DFT results

At the vdW-DF level, NiAl3 (Pmmm) (+1.6% biaxial strain in the (001) plane) shows a volume per atom of 15 Å³/atom.

At the SCAN0 level, Y₅AgSe₈ (No. 82) shows a volume per atom of 23 Å³/atom.

At the PBEsol level, V₃Cr₅ (No. 123) (+2% biaxial strain in the (110) plane, other dimensions held) shows a near-Fermi-level density of states (DOS, window half-width ≈ 0.2 eV) of 0.636 states/eV per atom, an energy relative to the unstrained structure of 14.66 meV/atom and an average of the two in-plane principal stresses (tension taken as positive) of 10.21 GPa.

According to LAK, Ga₂AlB₂N₅ (No. 160) has a volume per atom of 9 Å³/atom.

According to r²SCAN, Ba₄O₂TeSe (No. 38) has a calculated bandgap energy of 2.1 eV.

According to PET-OMat-S (machine-learned potential), KCaSbCl₆ (No. 149) has a lowest q = 0 optical phonon frequency ν_opt (minus sign if imaginary) of 40.79 cm⁻¹.

According to PBEsol+DMFT, CrFBr₂ (No. 71) (on the lattice of CrFCl2) has a maximum long-time d-shell magnetic moment in the paramagnetic phase of 3.036 μ_B and a maximum instantaneous local moment of a d shell of 3.191 μ_B.

According to HSE06, hexagonal LiO (P63/mmc) (+1.5% uniaxial strain along [1-100]) has a volume per atom of 8 Å³/atom. When unstrained LiO (P63/mmc) is measured, the volume is 8.47 Å³/atom (diffraction).

At the optB88-vdW level, HfSnSe₄ (No. 164) (+2% biaxial strain in the (0001) plane) shows a volume per atom of 27 Å³/atom.

At the PBEsol+DMFT level, Nb2FeCoNi2GaAl (Pmm2) shows a maximum long-time d-shell magnetic moment in the paramagnetic phase of 0.929 μ_B, a maximum instantaneous local moment of a d shell of 1.893 μ_B and a mass enhancement m*/m of 1.795.

At the PBEsol level, CoPt (No. 123) (on the lattice of RuPt) shows a near-Fermi-level density of states (DOS, window half-width ≈ 0.2 eV) of 1.192 states/eV per atom, an average Fermi velocity of 3.640 10⁵ m/s, a spin polarisation of the electronic states near the Fermi level of -66.45 % and a max. atomic spin moment ms of 1.962 μ_B. In experiments on CoPt (P4/mmm), the ordered moment is 1.7 μB (for Co, on a powder).

At the LAK level, YAsTe (No. 62) shows a volume per atom of 27 Å³/atom.